First-principles data

Within r²SCAN, Ba2AgZn6Ga [C2/m, #12] is found to have a mean Bader basin volume (Ba) of 29.4 Å³, a mean Bader basin volume (Ag) of 27.2 Å³, a mean Bader basin volume (Zn) of 19.8 Å³ and a mean Bader basin volume (Ga) of 25.4 Å³.
Within r²SCAN, YIr2Al5 [Immm] is found to have a resistivity times mean free path along worst axis of 16.6 ×10⁻¹⁶ Ω m².
CaGd2B10O19 [C2, #5] was studied in r2SCAN shifted to the HSE06 gap, where its onset of direct absorption at 1 per μm equals 7.34 eV, its calculated onset above band gap equals 0.07 eV, its onset of direct absorption at 10 per μm equals 9.40 eV, its direct absorption at 589 nm equals 0.00 per μm and its efficiency of an ideal solar cell 0.5 μm thick by direct absorption equals 0.0 %.
Li2TlSbCl6 [R-3, #148] was studied in r2SCAN+rVV10, where its calculated band gap equals 3.08 eV.
Within HSE06, BaCoO3 [Cmcm, #63] is found to have a calculated least direct gap of 2.46 eV.
Within GW (G0W0 from r2SCAN), K2PtH4 [P42/mnm, #136] is found to have a calculated band gap of 5.78 eV.
BaMgAu4Sn2 [R-3m, #166] was studied in r²SCAN, where its states at Fermi level with spin-orbit coupling equals 0.33 per eV per atom.
Within r²SCAN, GdNi2Ga3 [P6/mmm, #191] is found to have an electrons per atom (filled shells, Gd 5d) of 2.2, a band centre from the Fermi level (filled shells, Gd 5d) of -2.47 eV, an electrons per atom (filled shells, Gd 4f) of 7.0, a band centre from the Fermi level (filled shells, Gd 4f) of -5.09 eV, an electrons per atom (filled shells, Ni 3d) of 8.9 and a band centre from the Fermi level (filled shells, Ni 3d) of -1.87 eV.
CaScCu2 [P4/mmm] was studied in r²SCAN, where its nearest neighbours (Cu–Cu) equals 2.72 Å, its nearest neighbours (Sc–Cu) equals 2.74 Å and its nearest neighbours (Ca–Cu) equals 3.15 Å.
Within r²SCAN, Li2Ba2UO6 [R-3m, #166] is found to have a mean Bader basin volume (Li) of 3.1 Å³, a mean Bader basin volume (Ba) of 24.5 Å³, a mean Bader basin volume (U) of 13.8 Å³ and a mean Bader basin volume (O) of 15.9 Å³.
Within r²SCAN, NbCrIr2 [P4/mmm, #123] is found to have a Neel temperature of 392 K, a mean field temperature of 594 K and a fastest magnon speed of 57 km/s.
Within HSE06, Hf2ON2 [P2/c] is found to have a calculated band gap of 3.20 eV.
Within HSE06, BaGa4O7 [P63/m, #176] is found to have a calculated least direct gap of 4.95 eV and a calculated band gap with spin-orbit coupling of 4.89 eV.
GdYCu2O2Te2 [P4mm] was studied in r2SCAN shifted to the HSE06 gap, where its refractive index at 589 nm (across c) equals 3.12 and its refractive index at 589 nm (along c) equals 3.04.
Ti4SnBi [C2/m, #12] was studied in r²SCAN, where its electrons per atom (filled shells, Ti 3d) equals 3.0, its band centre from the Fermi level (filled shells, Ti 3d) equals -1.22 eV, its electrons per atom (filled shells, Sn 5s) equals 1.4, its band centre from the Fermi level (filled shells, Sn 5s) equals -7.97 eV, its electrons per atom (filled shells, Sn 5p) equals 3.1 and its band centre from the Fermi level (filled shells, Sn 5p) equals -2.93 eV.
wurtzite LiBr [P63mc] was studied in r²SCAN, where its volume equals 25.0 Å³ per atom. In experiments on LiBr (Fm-3m), the volume is 20.81 Å³/atom (diffraction).